{"formula": "cesium platinum phosphide Cs2PtP2", "sg": "Cmcm, #63", "xc": "LDA", "cell volume per atom [Å³ per atom]": 29}
{"formula": "half-Heusler PdScSb", "case": "+1.5% biaxial strain in the (001) plane", "xc": "vdW-DF-C09", "strain energy [meV/atom]": 4.411, "average of the two in-plane principal stresses (tension taken as positive) [GPa]": 2.225}
{"formula": "A15 Mo3Sn", "sg": "Pm-3n", "case": "-2% biaxial strain in the (001) plane", "xc": "PBEsol", "computed electronic band gap [eV]": 0.0}
{"formula": "magnesium zinc silicide Mg6ZnSi", "sg": "Pm-3, #200", "xc": "r2SCAN", "cell volume per atom [Å³ per atom]": 20}
{"formula": "hafnium tin selenide HfSnSe", "sg": "P4/nmm, #129", "xc": "PBEsol", "arithmetic mean of the Voigt and Reuss shear moduli [GPa]": 55.89, "VRH-averaged elastic modulus E [GPa]": 143.1, "C11 [GPa]": 173.0, "C12 [GPa]": 87.86, "C13 [GPa]": 55.39, "C33 [GPa]": 234.6}
{"formula": "W2Se3Te", "sg": "P3m1", "case": "+3% biaxial strain in the (0001) plane, other dimensions held", "xc": "r2SCAN+rVV10", "lowest zone-centre optic mode frequency (negative when imaginary) [cm^-1]": 19.07}
{"formula": "CdCu2GeSeS3", "sg": "P1, #1", "xc": "r2SCAN", "mass density [g cm⁻³]": 4.903, "average nearest-neighbor distance ⟨dNN⟩ [Å]": 2.322, "lattice constant a [Å]": 5.461, "lattice constant b [Å]": 5.483, "lattice parameter c [Å]": 6.703, "Se–neighbour distance averaged over the 4 closest atoms [Å]": 2.475}
{"formula": "Al2Ga3N2As3", "sg": "I-4m2, #119", "xc": "PBEsol", "remark": "without LO-TO splitting", "highest Γ-point phonon frequency [cm^-1]": 482}
{"formula": "V2Au2MgBaO8", "sg": "P-3, #147", "xc": "HSE06", "cell volume per atom [Å³ per atom]": 14}
{"formula": "Cd3Nb2O8", "sg": "C2/m", "xc": "MACE-MPA-0 (machine-learned potential)", "E_form [eV atom⁻¹]": -2.0}
{"formula": "barium strontium indium oxide BaSrIn4O8", "sg": "P-31m, #162", "xc": "PBEsol", "remark": "doubtful", "orientationally averaged effective hole mass (harmonic average) [m₀]": 3.033}
{"formula": "Ca4S3Se", "sg": "P4/mmm, #123", "case": "at 0.5 GPa", "xc": "HSE06", "computed minimum direct band gap [eV]": 3.217}
{"formula": "LaIrAl6", "sg": "P4/mmm", "xc": "r2SCAN", "lattice constant a [Å]": 4.287, "lattice parameter c [Å]": 8.443, "mass density [g cm⁻³]": 5.277, "average nearest-neighbor distance ⟨dNN⟩ [Å]": 2.622}
{"formula": "rubidium magnesium chloride RbMgCl3", "sg": "Pm-3m, #221", "case": "-0.5% biaxial strain in the (110) plane", "xc": "PBEsol", "ε(0)": 9}
{"formula": "Mg2HgZnS4", "sg": "R3m", "xc": "PET-MAD-S 1.6+D3(BJ) (machine-learned potential)", "remark": "without LO-TO splitting", "highest Γ-point phonon frequency [cm^-1]": 395}
{"formula": "ZrPt2S2Se4", "sg": "C2/m", "xc": "DD-PBE0", "computed electronic band gap [eV]": 1.0}
{"formula": "Ga4AsBi3", "sg": "I-42m, #121", "xc": "HSE06", "cell volume per atom [Å³ per atom]": 29}
{"formula": "osmium indium oxide OsInO4", "sg": "P21/c, #14", "xc": "HSE06", "remark": "doubtful", "cell volume per atom [Å³ per atom]": 12}
{"formula": "Sr-Pt-Pd compound Sr2PtPd3", "sg": "R-3m, #166", "xc": "PBEsol+SOC", "electronic density of states near the Fermi level (within about 0.2 eV) [states/eV per atom]": 0.572}
{"formula": "AgSn2Sb3", "sg": "Cc", "xc": "PET-OMat-S (machine-learned potential)", "lowest zone-centre optic mode frequency (negative when imaginary) [cm^-1]": 17.72}
{"formula": "DyAlO3", "sg": "R-3c", "xc": "PBEsol+SOC", "maximum local spin moment [Bohr magnetons]": 4.754, "maximum absolute m_orb over all atomic sites [Bohr magnetons]": 2.824, "experimental value": "DyAlO3 (orthorhombic perovskite, Pnma): ordered moment = 9.2 μB (for Dy)"}
{"formula": "CaLi2SiSe4", "sg": "I-4, #82", "xc": "PET-MAD-S 1.6 (machine-learned potential)", "cell volume per atom [Å³ per atom]": 26}
{"formula": "Cd5PbTe2S4", "sg": "P1, #1", "xc": "PBEsol", "cell volume per atom [Å³ per atom]": 29}
{"formula": "Cs2AgRhF6", "sg": "Fm-3m", "xc": "r2SCAN", "lowest zone-centre optic mode frequency (negative when imaginary) [cm^-1]": 71.29, "⟨ε∞⟩": 3.144, "long-wavelength refractive index n∞ averaged over polarisation directions": 1.773, "birefringence (ne − no)": 0.000}
{"formula": "half-Heusler CdLiSb", "xc": "vdW-DF3-opt2", "computed electronic band gap [eV]": 0.2}
{"formula": "hafnium tantalum nitride HfTa2N", "sg": "P4/nmm, #129", "case": "at 4 GPa", "xc": "r2SCAN", "computed electronic band gap [eV]": 0.0}
{"formula": "Ti-Ni compound Ti4Ni3", "sg": "P6/mmm, #191", "xc": "PBEsol", "bulk modulus [GPa]": 169}
{"formula": "cesium rubidium sodium selenide CsRbNa2Se2", "sg": "P4mm, #99", "xc": "DSH", "computed minimum direct band gap [eV]": 3.963}
{"formula": "Cd4S2SeTe", "sg": "Amm2, #38", "xc": "PET-OMat-S+D3(BJ) (machine-learned potential)", "lowest zone-centre optic mode frequency (negative when imaginary) [cm^-1]": 24.75}
{"formula": "B2 CsI", "case": "at 0.5 GPa", "xc": "PET-OMAD-S (machine-learned potential)", "bulk modulus [GPa]": 15, "experimental value": "CsI (Pm-3m) at ambient pressure: bulk modulus = 12.4 GPa (single crystal, 295 K, from single-crystal elastic constants)"}
{"formula": "Ga4Se3S", "sg": "P63mc, #186", "case": "-1.2% biaxial strain in the (0001) plane", "xc": "SevenNet-0+D3(BJ) (machine-learned potential)", "remark": "without LO-TO splitting", "highest Γ-point phonon frequency [cm^-1]": 303, "experimental value": "unstrained Ga4Se3S (alloy, P-6m2): highest zone-centre phonon = 324.9 cm⁻¹ (300 K, Raman scattering)"}
{"formula": "BCl3", "sg": "P63/m, #176", "case": "at 1 GPa", "xc": "HSE06+BSE", "Eb (lowest direct exciton) [eV]": 3.134, "energy of the lowest optically active exciton [eV]": 4.879, "n_BSE(589 nm)": 1.782}